WC run on NaAgO2 [#12] finished: calculated bandgap = 0.8 eV
HSE03 run on Ag4Si [#65] finished: calculated bandgap = 0.0 eV
HSE06 run on Ba2Bi2O2S3 [#12] finished: calculated bandgap = 2.3 eV
r2SCAN run on Cs2SrCdCl6 [#225] finished: calculated bandgap = 4.9 eV
HSE06 run on BaNi2Cd [#166], on the lattice of BaRh2Cd finished: calculated bandgap = 0.0 eV
HSE06 run on Ta3Nb3CN2 [#156] finished: calculated bandgap = 0.0 eV
PBEsol run on NaMoO2 [#166] finished: calculated bandgap = 0.0 eV
optPBE-vdW run on Ca2MgNBi [#123], on the lattice of Ca2MgNSb finished: calculated bandgap = 0.0 eV
HSE06 run on Heusler ScCu2Ga [#225] finished: calculated bandgap = 0.0 eV
SOGGA run on LaCu4In [#216] finished: calculated bandgap = 0.0 eV
HSEsol run on CrB-type scandium monosilicide finished: calculated bandgap = 0.0 eV [experiment: band gap 0 eV (metallic, no gap)]
DD-r2SCANH run on RbPbTlBr6 [P312], -0.75% biaxial strain in the (11-20) plane finished: calculated bandgap = 3.3 eV
PBEsol+DMFT run on Ti4O [#221], on the lattice of Zr4O finished: calculated bandgap = 0.0 eV
PBEsol+DMFT run on WVN2 [P-6] finished: calculated bandgap = 0.0 eV
r2SCAN run on Sn2STe3 [#164] finished: calculated bandgap = 0.0 eV
HSE06 run on Pt2CuAu [I4/mmm] finished: calculated bandgap = 0.0 eV
mTASK run on L12 TaRh3 finished: calculated bandgap = 0.0 eV
PBEsol+DMFT run on LuNi4Ga [#216] finished: calculated bandgap = 0.0 eV
HSE06 run on Zn3Al5 [#166] finished: calculated bandgap = 0.0 eV
r2SCANh run on SrLa2TiO6 [#148] finished: calculated bandgap = 4.5 eV
DD-RSH-CAM run on wurtzite GaP [P63mc], -2.25% biaxial strain in the (11-20) plane finished: calculated bandgap = 1.7 eV [experiment: GaP (P63mc): band gap 2.19 eV (nanostructure, film, 10 K, photoluminescence excitation)]
HSE06 run on barium hexafluorostannate [#225], -1.6% biaxial strain in the (001) plane finished: calculated bandgap = 8.3 eV
DD-r2SCANH run on β-Ga2Se3 [Cc], -0.8% biaxial strain in the (001) plane finished: calculated bandgap = 2.4 eV [experiment: unstrained Ga2Se3 (β, Cc): band gap 1.96 eV (300 K, indirect, electroabsorption)]
HSE12 run on InGa4N3As2 [R3m] finished: calculated bandgap = 0.0 eV